[HSE06 hybrid DFT] orthorhombic CoSm2BaO5 [Imm2, no. 44]: mean atomic volume = 14 Å³/atom [observed: CoSm2BaO5 (Immm): volume = 14.54 Å³/atom (diffraction)]
[r2SCAN meta-GGA] Cu2AlBS4 [I-4]: mean atomic volume = 16 Å³/atom
[DFT-LDA] rhombohedral Th2CN [R-3m, no. 166]: mean atomic volume = 18 Å³/atom
[r2SCAN meta-GGA] tetragonal Be2LiNa2F7 [P-421m, no. 113]: mean atomic volume = 11 Å³/atom [observed: volume = 11.63 Å³/atom (diffraction)]
[r2SCANh] wurtsalt ZrZnN2: mean atomic volume = 12 Å³/atom
[r2SCAN+rVV10] rhombohedral W6NdTe8 [R-3, no. 148]: mean atomic volume = 25 Å³/atom
[r2SCAN meta-GGA] orthorhombic Sn2Li4H [Cmmm, no. 65]: mean atomic volume = 17 Å³/atom
[r2SCAN meta-GGA] tetragonal WNb4Ta4 [I4/mmm, no. 139]: mean atomic volume = 18 Å³/atom
[r2SCAN meta-GGA] trigonal SrGeTeO6 [P312, no. 149]: mean atomic volume = 13 Å³/atom [observed: volume = 13.34 Å³/atom (diffraction)]
[r2SCAN meta-GGA] orthorhombic lead bismuth niobate: mean atomic volume = 14 Å³/atom [observed: volume = 13.76 Å³/atom (diffraction)]
[r2SCAN meta-GGA] tetragonal CuTbAsH [P4/nmm, no. 129]: mean atomic volume = 15 Å³/atom
[r2SCAN meta-GGA] tetragonal MnSrPF [P4/nmm, no. 129]: mean atomic volume = 18 Å³/atom